Simulation summary

Task: estimate the mBJ result for Sn2Ge2SSe3 (Pm) (+1.2% uniaxial strain along [100]).
Answer: theoretical smallest direct gap 1.245 eV

Task: estimate the DFT-PBE result for YInN2 (P4/mmm, no. 123) (remark: doubtful: it includes the strain energy of another functional's geometry).
Answer: energy of formation -0.66 eV per atom

Q: What does EAM (force field) give for W5Mo2 (Fmmm)?
A: The volume is 15.8 Å³ per atom.

Q: What does DFT-r2SCAN give for TiTaC2 (P4/mmm)?
A: The bulk modulus is 305 GPa.

Q: What does DFT-PBEsol give for ScGaO3 (R32, no. 155)?
A: The energy of formation is -2.74 eV per atom.

Task: estimate the DFT-PBE result for AuScTe2 (R3m, no. 160).
Answer: elastic constant C13 2.41 GPa, elastic constant C33 7.93 GPa, elastic constant C44 1.84 GPa, Poisson's ratio (Hill average) 0.321, longitudinal speed of sound in a polycrystal 1.678 km/s and transverse speed of sound in a polycrystal 0.862 km/s

Q: What does GFN1-xTB (tight binding) give for ordered NiGe0.25Si0.75 (P2_1, no. 4) (remark: doubtful: it relaxed to a cell whose proportions differ from the given one's by over 8%; without LO-TO splitting)?
A: The top optical phonon is 287 cm⁻¹.

Q: What does DFT-PBEsol give for KCrP2O7 (C2, no. 5)?
A: The net moment is 0.27 μB per atom.

Task: estimate the DFT-PBE result for ordered Mg0.5Zn0.5Se (R3m, no. 160).
Answer: lattice constant a 4.141 Å, lattice constant c 20.36 Å, density 4.081 g/cm³ and mean distance to the nearest neighbour 2.509 Å

Q: What does RPBE give for NbMoN2 (P-6m2, no. 187)?
A: The density of states within about 0.2 eV of the Fermi level is 0.501 states/eV per atom and the mean Fermi velocity is 3.620 10⁵ m/s.

Q: What does DFT (LDA) give for InScZnO4 (R3m, no. 160) (uniaxial strain ε = -2% along [11-20])?
A: The mean transverse strain is 0.752 %.

Task: estimate the DFT (LDA) result for Au2CuClBr2 (P3m1, no. 156) (remark: doubtful: it includes the strain energy of another functional's geometry).
Answer: energy of formation -0.04 eV per atom

Q: What does DFT-PBE give for Li2TaAsO6 (R3, no. 146)?
A: The elastic Debye temperature is 654.7 K.

Task: estimate the DFT-PBEsol result for Sn3GeTe4 (R3m) (-2.4% biaxial strain in the (10-10) plane).
Answer: volume 29.2 Å³ per atom

Task: estimate the DFT-PBE result for NbTa3O8 (Immm).
Answer: theoretical band gap 0.00 eV

Task: estimate the DFT-PBE result for K2Ge2PSb (P3m1, no. 156) (remark: without LO-TO splitting).
Answer: top optical phonon 297 cm⁻¹

Task: estimate the DFT-r2SCAN result for tetragonal platinum monosulfide (biaxial ε∥ = +3%, (100) plane).
Answer: lowest optical phonon at the zone centre (negative if imaginary) 100.5 cm⁻¹

Task: estimate the PBE+D3(BJ) result for RbCSeF3 (P21/c) (remark: doubtful: it includes the strain energy of another functional's geometry).
Answer: energy of formation -1.43 eV per atom

Q: What does WC give for KYHf2Te6 (Amm2)?
A: The density of states within about 0.2 eV of the Fermi level is 0.201 states/eV per atom.

Q: What does mBJ give for YScIn2N4 (Pmm2) (remark: doubtful)?
A: The hole mass (harmonic mean over directions) is 0.753 m_e.

Q: What does DFT-PBE give for a sheet of HfNbMoS6?
A: The density of states within about 0.2 eV of the Fermi level is 0.607 states/eV per atom.

Task: estimate the mBJ result for La2Lu2N3F3 (Pm, no. 6) (biaxial ε∥ = +2%, (001) plane).
Answer: mean electron mass 1.56 electron masses

Task: estimate the EAM (force field) result for Fe2CoCu (P2/m, no. 10) (biaxial ε∥ = +2.4%, (001) plane).
Answer: volume 12.0 Å³ per atom

Q: What does DFT-PBE give for MgSnO2 (Pm, no. 6)?
A: The volume is 16.1 Å³ per atom.

Q: What does SCAN give for RuIr (P-6m2, no. 187) (in the LiIr lattice)?
A: The mean Fermi velocity is 6.044 10⁵ m/s.

When unstrained Ca2TiSiO6 (Fm-3m) is measured, the volume is 10.17 Å³/atom (diffraction).
Task: estimate the DFT-PBEsol result for Ca2TiSiO6 (P4/mmm, no. 123) (uniaxial strain ε = -0.5% along [110]).
Answer: volume 10.3 Å³ per atom

Q: What does DFT-r2SCAN give for Mn2ZnTe3 (P-3m1) (-0.5% uniaxial strain along [0001])?
A: The theoretical band gap is 0.00 eV.

Q: What does r2SCAN+D3(BJ)-ATM give for HfSn3O8 (C222, no. 21) (remark: doubtful)?
A: The hole mass (harmonic mean over directions) is 2.665 m_e.

Task: estimate the SevenNet-l3i5 (machine-learned potential) result for Au3Ag2In2Sb3 (Pm, no. 6) (remark: doubtful: it relaxed to a cell whose proportions differ from the given one's by over 8%).
Answer: volume 23.8 Å³ per atom

Q: What does BKS (force field) give for fluorite-type SiO2 (Fm-3m)?
A: The energy relative to the I4/mmm structure is 695.0 meV/atom.

Task: estimate the DFT-PBEsol result for monoclinic HfO2 (P21/c) (-3% biaxial strain in the (001) plane).
Answer: longest distance from Hf to its first shell of neighbours 2.268 Å and strain normal to the (001) plane 3.148 %

Task: estimate the r2SCAN+rVV10 result for Tl2Al2SSe3 (P3m1).
Answer: theoretical band gap 1.09 eV